La3RuSn in P21/m, (010) surface, 7.2 Å film by DFT-PBEsol → density of states within about 0.2 eV of the Fermi level 0.857 states/eV per atom
tetragonal Au3SnSb2 (gold tin antimonide) in I4/mmm by DFT-PBEsol → density of states within about 0.2 eV of the Fermi level 0.423 states/eV per atom
B2 VRu (110) surface, thickness t = 12.6 Å by rVV10 → density of states within about 0.2 eV of the Fermi level 1.385 states/eV per atom
YNi2Zn4 in I4/mmm, (101) surface, 11.7 Å film by DFT-PBEsol → density of states within about 0.2 eV of the Fermi level 0.614 states/eV per atom
orthorhombic Ga3NAsSb (100) surface in Imm2, thickness t = 7.5 Å by hybrid DFT (HSE06) → density of states within about 0.2 eV of the Fermi level 0.093 states/eV per atom
Co2AgSn4 in R-3m, (10-11) surface, 7.1 Å film by hybrid DFT (HSE06) → density of states within about 0.2 eV of the Fermi level 0.458 states/eV per atom
orthorhombic Ta-W-Mo compound Ta3W2Mo3 (010) surface in Immm, thickness t = 11.2 Å by TASK (remark: doubtful) → density of states within about 0.2 eV of the Fermi level 0.542 states/eV per atom
tetragonal Ni-Ag-Cu compound NiAgCu2 (100) surface in I4/mmm, thickness t = 9.3 Å by DFT-PBEsol → density of states within about 0.2 eV of the Fermi level 0.576 states/eV per atom
tetragonal Hf4VC5 (hafnium vanadium carbide) in I4/mmm, (001) facet, thickness t = 11.2 Å by rev-vdW-DF2 → density of states within about 0.2 eV of the Fermi level 0.273 states/eV per atom
Ti-In compound TiIn, (001)-oriented slab, approximately 10 Å in thickness, {10-10}-oriented with respect to the parent hexagonal axes by hybrid DFT (HSE06) (remark: doubtful: the cells may be in different spin or electronic states, so their differences needn't come from the stated change) → density of states within about 0.2 eV of the Fermi level 0.834 states/eV per atom
BaZn2Sb2 in P4/nmm, (100) surface, 10.1 Å film by r2SCAN+SOC → density of states within about 0.2 eV of the Fermi level 0.342 states/eV per atom
Ti2IrGe2 in C2/m, (100) surface, 8.7 Å film by r2SCAN+SOC → density of states within about 0.2 eV of the Fermi level 0.657 states/eV per atom
tetragonal Mo-Ni-Cu compound MoNi2Cu in P4/mmm by mBEEF → density of states within about 0.2 eV of the Fermi level 0.709 states/eV per atom, mean Fermi velocity 3.779 10⁵ m/s
tetragonal BaPt2As2 (barium platinum arsenide) in I4/mmm, (100) facet, thickness t = 4.5 Å by hybrid DFT (HSE06) → density of states within about 0.2 eV of the Fermi level 0.732 states/eV per atom
ReB2-type RuB2 in P63/mmc, (10-10) surface, 10.0 Å film by DFT-PBEsol → density of states within about 0.2 eV of the Fermi level 0.358 states/eV per atom
monoclinic Pd-Ag-Sn compound Pd4AgSn (100) surface in C2/m, thickness t = 16.8 Å by DFT-PBEsol → density of states within about 0.2 eV of the Fermi level 0.476 states/eV per atom
hexagonal VPdS2 (vanadium palladium sulfide) in P-6m2, (11-20) facet, thickness t = 4.6 Å by DFT (r2SCAN) → density of states within about 0.2 eV of the Fermi level 0.779 states/eV per atom
Ru3ZnSi2 in P4/mmm, (110) surface, 8.2 Å film by DFT-PBEsol → density of states within about 0.2 eV of the Fermi level 0.788 states/eV per atom
GeSbTe3 in R3m, sheet, 1 layer by rVV10 (remark: doubtful) → density of states within about 0.2 eV of the Fermi level 0.601 states/eV per atom
tetragonal Mn-Fe-Ni compound MnFe4Ni5 (110) surface in P4/m, thickness t = 15.6 Å by DFT (r2SCAN) → density of states within about 0.2 eV of the Fermi level 0.615 states/eV per atom, spin polarisation near the Fermi level -51.53 %, largest spin moment on one atom 3.677 μB
monoclinic Pd-Au-Zn compound Pd8AuZn2 (001) surface in C2/m, thickness t = 5.9 Å by hybrid DFT (HSE06) → density of states within about 0.2 eV of the Fermi level 0.409 states/eV per atom
AlB2-type TbB2 by BLYP+U+SOC → density of states within about 0.2 eV of the Fermi level 0.443 states/eV per atom, largest spin moment on one atom 5.933 μB, largest orbital moment on one atom, in size 0.931 μB; vs measured: ordered moment 8.3 μB (for Tb, 5 K, neutron powder diffraction)
tetragonal Cu2SiSe4 (101) surface in I-42m, thickness t = 14.2 Å by DFT-PBEsol → density of states within about 0.2 eV of the Fermi level 0.667 states/eV per atom
tetragonal Hf-Ru-Rh compound Hf5RuRh4 (110) surface in P4/mmm, thickness t = 4.6 Å by hybrid DFT (HSE06) (remark: doubtful) → density of states within about 0.2 eV of the Fermi level 0.462 states/eV per atom